Simulation summary

| compound | symmetry | case | method | remark | volume per atom [A^3/atom] | experiment |
|---|---|---|---|---|---|---|
| Cs2CaZn2S4 | C2/m | - | HSE06 | - | 27.0 | - |
| BaCaAl4O8 | Pm | - | SCAN | - | 11.2 | - |
| Bi2Si2O7 | C2/m | (001)-plane biaxial strain: -0.5% | MACE-MPA-0 (machine-learned potential) | - | 14.2 | - |
| Sr2Zr3O8 | C2/m | - | HSE06 | - | 15.3 | - |
| Hg7Se6Te | R3m | - | Stillinger-Weber (force field) | - | 28.9 | - |
| LuGaF6 | R-3 | - | PBEsol | - | 15.1 | - |
| CaZnGe | P63/mmc | - | r2SCAN | - | 21.7 | - |
| Lu3Ru2Al | P4/mmm | -2.4% biaxial strain in the (001) plane | PBEsol | - | 18.6 | - |
| TaWNiAl5 | Pmm2 | - | r2SCAN | - | 14.7 | - |
| RuCu2O5 | I4mm | (001)-plane biaxial strain: -0.8% | rev-vdW-DF2 | - | 16.6 | - |
| C4H8N10O8 | P-1 | at 2 GPa | PET-OMat-S+D3(BJ) (machine-learned potential) | - | 9.0 | C4H8N10O8 (P-1) at ambient pressure: volume 9.79 Å³/atom (296 K, diffraction) |
| Tl2SCl4Br2 | I4/mmm | - | PET-OMat-S (machine-learned potential) | - | 29.3 | - |
| Ba2SnTe3 | C2/c | at 3 GPa | r2SCAN | - | 37.8 | - |
| BaCu2S2 | I4/mmm | - | LDA | - | 17.9 | BaCu2S2 (Pnma): volume 19.67 Å³/atom (diffraction) |
| Ba4RhP | C2/m | -1.6% biaxial strain in the (001) plane | r2SCAN | - | 47.2 | - |
| HfS2I2 | P-1 | - | PET-MAD-S 1.6+D3(BJ) (machine-learned potential) | - | 30.3 | - |
| Y4HfPt5 | P4/mmm | - | r2SCAN | - | 20.6 | - |
| Ti2TeSe | P-6m2 | - | SevenNet-l3i5 (machine-learned potential) | - | 19.3 | - |
| Cu3TeF8 | C222 | - | SevenNet-0 (machine-learned potential) | doubtful: it relaxed to a cell whose proportions differ from the given one's by over 8% | 16.0 | - |
| MgHg7S4Se4 | P3m1 | - | r2SCAN | - | 27.5 | - |
| LaCuPb | P63mc | - | HSE12 | - | 25.6 | - |
| Ag3TlTiS4 | P-43m | - | BEEF-vdW | - | 27.5 | - |
| CuBi2F8 | C2/m | - | PBEsol | - | 13.8 | - |
| PbSnTe2 | P4/mmm | - | PBEsol | - | 32.1 | - |
| Nb3MoRu2 | P4/mmm | under uniaxial strain of +0.75% in the [001] direction | revTPSS | - | 15.9 | - |
| BaSr2Ca3 | P4/mmm | +1% biaxial strain in the (100) plane | HSE06 | - | 52.4 | - |
| C10H5Cl2NO2 | P-1 | at 3 GPa | rVV10 | - | 9.8 | C10H5Cl2NO2 (P-1) at ambient pressure: volume 11.82 Å³/atom (173 K, diffraction) |
| tetragonal U3Si | - | - | mBEEF | - | 17.5 | volume 19.77 Å³/atom (diffraction) |
| Mn2ZnGa | I4/mmm | - | PBEsol | - | 12.5 | - |
| FeNbF6 | Fm-3m | at 1.5 GPa | r2SCAN | - | 15.7 | FeNbF6 (R-3) at ambient pressure: volume 14.92 Å³/atom (diffraction) |
| Nb3FeCu | Fmmm | (001)-plane biaxial strain: -2.25% | PET-MAD-S 1.6 (machine-learned potential) | - | 15.7 | - |
| TiMo7 | P4/mmm | - | r2SCAN | - | 15.7 | - |